First-principles data

Q: What does HSE06 hybrid DFT give for PaFrS3 (Pm-3m)?
A: The calculated smallest direct gap is 2.08 eV.

Task: estimate the r2SCAN+D4 result for rhombohedral Bi$_{17}$Se$_4$ (R$\bar{3}$m, No. 166).
Answer: heat of formation -0.11 eV atom⁻¹

Task: estimate the r2SCAN+D4 result for trigonal S$_{14}$Sb$_8$W$_7$ (P3, No. 143).
Answer: heat of formation -0.63 eV atom⁻¹

Q: What does r2SCAN meta-GGA give for CrRuB8 (P21212)?
A: The total magnetic moment per atom is 0.00 μB per atom.

Task: estimate the r2SCAN meta-GGA result for the (101) surface of Zr5Ni6Sn5 (I-4m2) (no spin).
Answer: surface energy γ 1.89 J m-2

Task: estimate the r2SCAN meta-GGA result for the (21$\bar{1}$) monoclinic O$_5$SbTa surface (P2$_1$/c, No. 14).
Answer: surface energy γ 1.22 J m-2

Q: What does r2SCAN0 give for Al8OsW11O48 (P1)?
A: The heat of formation is -2.46 eV atom⁻¹.

Q: What does r2SCAN+U give for a neutral O vacancy defect in triclinic Cs$_9$K$_3$Mn$_2$O$_{24}$W$_4$ (P1, No. 1)?
A: The change in net spin moment caused by a single vacancy is 2 Bohr magnetons.

Task: estimate the DFT (PBEsol) result for calcite-type scandium orthoborate.
Answer: modulus of rigidity 81 GPa and Young's modulus of elasticity 210 GPa

Task: estimate the r2SCAN+U result for trigonal hafnium tungstate (HfW$_2$O$_8$) (P$\bar{3}$m1, No. 164).
Answer: calculated smallest direct gap 4.40 eV

Q: What does r2SCAN meta-GGA give for tetragonal Si$_2$TcTi$_2$ (P4/mbm, No. 127)?
A: The modulus of rigidity is 117 GPa and the Young's modulus of elasticity is 290 GPa.

Q: What does r2SCAN meta-GGA give for the (100) orthorhombic BeTe$_2$Zn surface (Pmn2$_1$, No. 31)?
A: The surface energy γ is 0.28 J m-2.

Task: estimate the r2SCAN+rVV10 result for tetragonal AsCaRb (P4/nmm, No. 129).
Answer: V/N 34.4 A^3/atom

Q: What does learned potential, on a structure that it relaxed and DFT didn't give for a (20$\bar{1}$)-oriented surface of monoclinic tungsten diarsenide (WAs$_2$) (C2/m, No. 12) (slab: large)?
A: The MLIP adsorption energy of H (MLIP-relaxed structure, no DFT relaxation) is -0.06 eV, the ML-potential ΔE$_{ads}$(CO) on the ML-relaxed, not DFT-relaxed, structure is -0.79 eV and the adsorption energy difference (H minus CO) from a machine-learning interatomic potential at its own optimized geometry without DFT reoptimization is 0.73 eV.

Task: estimate the r2SCAN+rVV10 result for BaInGeF (P4/nmm).
Answer: total magnetic moment per atom 0.00 μB per atom

Task: estimate the r2SCAN meta-GGA result for orthorhombic AsPd$_8$ (Cmmm, No. 65).
Answer: total magnetic moment per atom 0.00 μB per atom

Q: What does evGW0 give for cubic O$_7$TiV$_2$ (Pa$\bar{3}$, No. 205)?
A: The calculated VBM–CBM gap is 4.13 eV.

Q: What does r2SCAN meta-GGA give for La2Zr2O5S2 (I4/mmm)?
A: The heat of formation is -3.41 eV atom⁻¹.

Q: What does r2SCAN+rVV10 give for orthorhombic Er$_2$RhSi$_3$ (Fmmm, No. 69)?
A: The V/N is 18.6 A^3/atom.
As measured, Er2RhSi3 (P-62c) has a volume of 18.24 Å³/atom (diffraction).

Task: estimate the HSE06 hybrid DFT result for monoclinic Ag$_3$F$_6$Rh (C2/m, No. 12).
Answer: calculated smallest direct gap 2.68 eV

Q: What does r2SCAN meta-GGA give for triclinic Al$_7$InLu$_8$O$_{24}$ (P$\bar{1}$, No. 2)?
A: The V/N is 10.3 A^3/atom.

Task: estimate the r2SCAN meta-GGA result for tetragonal MoTeTi (I4/mmm, No. 139).
Answer: modulus of rigidity 38 GPa and Young's modulus of elasticity 102 GPa

Task: estimate the the study of adsorption in BEEF-vdW (on RPBE's structures) result for the (110) surface of Fe2RuRh (Fm-3m) (slab: large).
Answer: BEEF-vdW error estimate for E$_{ads}$(N) 0.29 eV, BEEF-vdW error estimate for E$_{ads}$(O) 0.28 eV and BEEF-vdW ensemble uncertainty in the adsorption energy difference between N and O 0.19 eV

Q: What does r2SCAN meta-GGA give for trigonal Cu$_2$S$_2$TeTi (P$\bar{3}$m1, No. 164) (remark: the magnetic order is undecided)?
A: The total magnetic moment per atom is 0.13 μB per atom.

Task: estimate the r2SCAN meta-GGA result for tetragonal Cu$_3$MnSb$_2$ (P4mm, No. 99).
Answer: modulus of rigidity 29 GPa and Young's modulus of elasticity 79 GPa

Q: What does r2SCANh give for monoclinic GaS$_{16}$Sc$_{31}$Se$_{32}$ (C2/m, No. 12)?
A: The total magnetic moment per atom is 0.00 μB per atom.

Task: estimate the r2SCAN+rVV10 result for trigonal Ni$_2$Sr (P$\bar{3}$m1, No. 164).
Answer: V/N 21.6 A^3/atom

Q: What does r2SCAN meta-GGA give for the (110) cubic Cu$_5$Zr surface (F$\bar{4}$3m, No. 216)?
A: The r2SCAN molecular adsorption energy of CH$_4$ is -0.13 eV.

Q: What does r2SCAN+rVV10 give for P2O3 (P21)?
A: The calculated density is 2.53 g/cc, the ΔE vs. competing phases is 46 meV atom⁻¹ and the cohesive energy E$_c$ is 4.90 eV atom⁻¹.
In experiments on P2O3 (monoclinic, P21/m), the density is 2.135 g/cm³. In experiments on P4O6 (P21/m), the cohesive energy is 4393.7 kJ/mol (enthalpy of atomisation at 298 K).

Task: estimate the G0W0@r2SCAN result for monoclinic neodymium orthotantalate (NdTaO$_4$) (P2/c, No. 13) (remark: 4f levels left out).
Answer: energy difference between the lowest direct and fundamental quasiparticle gaps (G₀W₀, r²SCAN starting point) 0.38 eV

Task: estimate the r2SCAN+rVV10 result for K2ScCuP2 (P-4m2).
Answer: bulk modulus 39 GPa

Q: What does r2SCAN meta-GGA give for K2Si4O9 (R3m)?
A: The calculated density is 2.06 g/cc, the ΔE vs. competing phases is 56 meV atom⁻¹ and the cohesive energy E$_c$ is 5.85 eV atom⁻¹.
Measurements on K2Si4O9 (phase not stated) find a density of 2.335 g/cm³.